[HSE06+D3] HfTeHI in R3m: average electron effective mass = 0.48 m_0
[PET-MAD-S 1.6 (machine-learned potential)] cubic SnK2Cl6, uniaxial strain ε = -0.75% along [110]: strain energy = 0.120 meV atom⁻¹, uniaxial stress (+ tensile, − compressive) = -0.186 GPa
[TPSS] cubic TiPbO3: onset energy of strong light absorption (abs. coeff. 10/μm) = 2.697 eV, spectral reflectance at 589 nm = 28.40 %, real refractive index (589 nm) = 3.282, imaginary part of the refractive index at 589 nm = 0.021, real refractive index (193 nm) = 2.476, imaginary part of the refractive index at 193 nm = 1.907 [measured: TiPbO3 (P4mm): refractive index 2.668 (ceramic, at 633 nm)]
[mTASK] ilmenite-type MgGeO3, uniaxial strain ε = +1% along [0001]: average electron effective mass = 0.41 m_0
[DFT (r2SCAN)] Pb3ZnO4 in Amm2: hole effective mass mh* harmonically averaged over directions = 1.708 m_0, median optical transition energy E_med = 4.855 eV
[DFT (r2SCAN)] Bi2AgPd9 in P4/mmm, under 2 GPa: change in cell volume = -1.299 %
[MACE-MPA-0 (machine-learned potential)] SrNiMnGe2 in I-4m2, -1.5% biaxial strain in the (110) plane: V/N = 18 Å3/atom
[HSE12] Pd8Mn in I4/mmm, under biaxial strain of -1.5% in the (110) plane: magnetic moment = 0.8 Bohr magnetons per atom
[HISS] VSn4Te10 in P-3m1: calculated band-gap energy = 0.0 eV
[PET-MAD-S 1.6 (machine-learned potential)] GaHg2AuS4 in I-42m: V/N = 24 Å3/atom
[DFT (PBEsol)] Al2CuCo in P4/mmm, same cell size and shape as RuCuAl2: density of states N(E) averaged over approximately EF ± 0.2 eV = 0.384 states/eV per atom, mean magnitude of the group velocity on the Fermi surface = 5.762 10⁵ m/s, spin polarization near EF = -13.28 %, maximum spin magnetic moment on a single atom = 0.639 μB
[DFT (PBEsol)] Mn2CoSi in F-43m, on the lattice of Mn2CoZn (remark: doubtful): density of states N(E) averaged over approximately EF ± 0.2 eV = 0.804 states/eV per atom, mean magnitude of the group velocity on the Fermi surface = 1.303 10⁵ m/s, spin polarization near EF = 96.99 %, maximum spin magnetic moment on a single atom = 2.787 μB
[rMS-RPBEl] Ir4Zn3In3 in P2/m (remark: doubtful: the cell isn't fully relaxed): density of states N(E) averaged over approximately EF ± 0.2 eV = 0.415 states/eV per atom
[SevenNet-0 (machine-learned potential)] Ir7Cu in Fm-3m: Hill-averaged shear modulus GH = 61.63 GPa, isotropic Young's modulus in the Voigt–Reuss–Hill (VRH) scheme = 173.0 GPa, maximum zone-centre vibrational frequency of the computational cell = 158.7 cm⁻¹, ν (Hill average) = 0.403, polycrystalline longitudinal sound velocity = 4.323 km/s, polycrystalline shear wave velocity = 1.742 km/s
[DFT (PBEsol)] CaBa2Se2F2 in P-4m2 (remark: doubtful): hole effective mass mh* harmonically averaged over directions = 1.021 m_0
[DFT (r2SCAN)] PtFeMnTi in Pmmm, uniaxial strain ε = -2.4% along [001] (remark: doubtful): V/N = 14 Å3/atom
[DFT (LDA)] Ni2Ru3Mo5 in Cm, under 7.5 GPa: density of states N(E) averaged over approximately EF ± 0.2 eV = 0.933 states/eV per atom
[PET-OMat-S+D3(BJ) (machine-learned potential)] SiSe2 in Ibam, under 2 GPa: V/N = 24 Å3/atom [measured: SiSe2 (Ibam) at ambient pressure: volume 28.25 Å³/atom (diffraction)]
[HSE06+D3(BJ)] C13H10N4O5 in C2 (remark: doubtful): hole effective mass mh* harmonically averaged over directions = 3.467 m_0
[DFT (r2SCAN)] AlIrNbLi in P4222: V/N = 15 Å3/atom
[SevenNet-0+D3(BJ) (machine-learned potential)] C10H8BrNO2S in P-1 (remark: doubtful: it relaxed to a cell whose proportions differ from the given one's by over 8%): Hill-averaged shear modulus GH = 4.65 GPa, isotropic Young's modulus in the Voigt–Reuss–Hill (VRH) scheme = 11.98 GPa, ν (Hill average) = 0.287
[DFT (PBEsol)] CoNiSn in F-43m (remark: not the ground state): density of states N(E) averaged over approximately EF ± 0.2 eV = 1.862 states/eV per atom, mean magnitude of the group velocity on the Fermi surface = 1.722 10⁵ m/s, spin polarization near EF = -70.30 %, Hill-averaged shear modulus GH = 26.37 GPa, isotropic Young's modulus in the Voigt–Reuss–Hill (VRH) scheme = 74.32 GPa, single-crystal elastic constant C11 = 170.7 GPa
[DFT (PBEsol)] Sn2Rh in I4/mcm, under biaxial strain of +2% in the (110) plane: density of states N(E) averaged over approximately EF ± 0.2 eV = 0.415 states/eV per atom, strain energy = 9.746 meV atom⁻¹, average in-plane stress (tensile positive) = 4.152 GPa
[DFT (PBEsol)] LiScPdGe in P4222: V/N = 16 Å3/atom